Calculated properties

LiZnSn [F-43m] by PET-OMAD-S (machine-learned potential) -> mean atomic volume 18.6 Å³/atom
Sr2MnZnO2Se2 [Cm] by HSE06 -> calculated bandgap 2.77 eV
indium phosphide (InP) [P6_3/mmc], pressure: 2 GPa by r2SCAN+rVV10 -> mean atomic volume 20.4 Å³/atom [expt.: InP (F-43m) at ambient pressure: volume = 25.27 Å³/atom (diffraction)]
BaMgO2 [P3121] by WC -> formation enthalpy -2.75 eV atom⁻¹
cesium potassium sodium arsenide (CsKNaAs) [P-3m1] by GGA-PBEsol -> Hill shear modulus 8.24 GPa, modulus of elasticity (Hill average) 20.28 GPa, elastic stiffness constant C11 30.69 GPa, elastic stiffness constant C12 10.42 GPa, elastic stiffness constant C13 8.50 GPa
Y3Zn2CdIn6 intermetallic [C2/m], uniaxial strain ∥ [010]: -1% by r²SCAN -> mean atomic volume 22.8 Å³/atom
HfZnNi intermetallic [I4mm] by GGA-PBEsol -> direction-averaged ρλ 17.87 10⁻¹⁶ Ω m², (ρλ)_ab 15.62 10⁻¹⁶ Ω m², ρλ along the c-axis 25.12 10⁻¹⁶ Ω m², Poisson's ratio νH in the Hill approximation 0.380, polycrystalline longitudinal elastic wave velocity vl 4.190 km s⁻¹, shear sound speed (polycrystalline) 1.843 km s⁻¹
ordered Cd0.25Zn0.75O [R-3m] by GGA-PBEsol -> calculated lowest direct bandgap 0.330 eV [expt.: Cd0.25Zn0.75O (alloy, P63mc): band gap = 2.46 eV (film, near-band-edge luminescence)]
In4P3As [R3m] by PET-OMat-S (machine-learned potential) -> formation enthalpy -0.23 eV atom⁻¹
nickel fluoride (NiF3) [R-3c], keeping the PdF3 lattice by rMS-RPBEl -> net magnetization 0.25 μB/atom
Cs2Sr2PAs [P4mm] by r²SCAN -> conduction-band effective mass 0.26 mₑ
Ta4GeSn3 [Cm] by r²SCAN -> frequency of the lowest Γ-point optical mode (negative values denote imaginary frequencies) 45.08 1/cm
MgLaAu2Zn2 [P-3m1] by r²SCAN -> mean atomic volume 20.5 Å³/atom
CaGe2Zn2 [I4/mmm] by r²SCAN (remark: doubtful: two programs disagree under PBEsol) -> c lattice constant 10.60 Å [expt.: a = 4.21, c = 10.85 Å (ThCr2Si2 type)]
Nb3CuAu2Zn6 intermetallic [Cmmm] by MACE-MPA-0 (machine-learned potential) -> formation enthalpy -0.14 eV atom⁻¹
Mg3MoP4 [Pmn21] by vdW-DF2 -> formation enthalpy -0.53 eV atom⁻¹
hafnium telluride (HfTe) [P-6m2], pressure: 4 GPa by GGA-PBEsol -> mean atomic volume 21.9 Å³/atom
strontium gold antimonide (Sr2AuSb) [Amm2] by r2SCAN+D3(BJ) (remark: doubtful: it includes the strain energy of another functional's geometry) -> formation enthalpy -1.03 eV atom⁻¹
In6P2AsSb3 [P3m1] by PET-OMat-S (machine-learned potential) -> formation enthalpy -0.13 eV atom⁻¹
MgCd4S3Te2 [R3m], keeping the MgZn4S3Te2 lattice by GGA-PBEsol -> frequency of the lowest Γ-point optical mode (negative values denote imaginary frequencies) -37.58 1/cm
Sr2ZnCdO2Se2 [Cm], keeping the Sr2ZnCdO2Te2 lattice by LDA -> calculated bandgap 1.22 eV
GaAl3Sb3As [Pmm2], (100) in-plane biaxial strain of -1.5% by GGA-PBEsol -> frequency of the lowest Γ-point optical mode (negative values denote imaginary frequencies) 54.33 1/cm
CaMnBrCl5 [P1] by r2SCAN+rVV10 -> mean atomic volume 26.4 Å³/atom
VPd2Cu intermetallic [P4/mmm] by PET-OMAD-S (machine-learned potential) -> mean atomic volume 13.3 Å³/atom
potassium rubidium silver oxide (KRbAg2O4) [Amm2] by GGA-PBEsol -> formation enthalpy -0.72 eV atom⁻¹
CaMgCu intermetallic [I4mm] by GGA-PBEsol -> (ρλ)_ab 12.17 10⁻¹⁶ Ω m², ρλ along the c-axis 12.90 10⁻¹⁶ Ω m², Poisson's ratio νH in the Hill approximation 0.258, polycrystalline longitudinal elastic wave velocity vl 4.718 km s⁻¹, shear sound speed (polycrystalline) 2.696 km s⁻¹, ΘD (elastic) 319.8 K
Ga2S2Te [I4_1md], (110) in-plane biaxial strain of +0.75% by GGA-PBEsol -> frequency of the lowest Γ-point optical mode (negative values denote imaginary frequencies) 45.86 1/cm, mean electronic dielectric constant ε∞ 6.735, static refractive index n(0) averaged over directions 2.595
zinc hafnium oxide (Zn6HfO8) [Fm-3m] by optPBE-vdW (remark: without LO-TO splitting) -> highest phonon wavenumber at q = 0 (without LO–TO splitting) 622 1/cm
strontium silver oxide (SrAg2O2) [I4_1/amd] by SevenNet-l3i5 (machine-learned potential) -> mean atomic volume 17.6 Å³/atom
BeGeP2 [I-42d] by r²SCAN -> calculated lowest direct bandgap 1.543 eV
Al3Tl2P3S3 [Pm] by r²SCAN -> mean atomic volume 23.8 Å³/atom
Pb2SnS2Se [I4/mmm] by PET-MAD-S 1.6 (machine-learned potential) -> frequency of the lowest Γ-point optical mode (negative values denote imaginary frequencies) -33.39 1/cm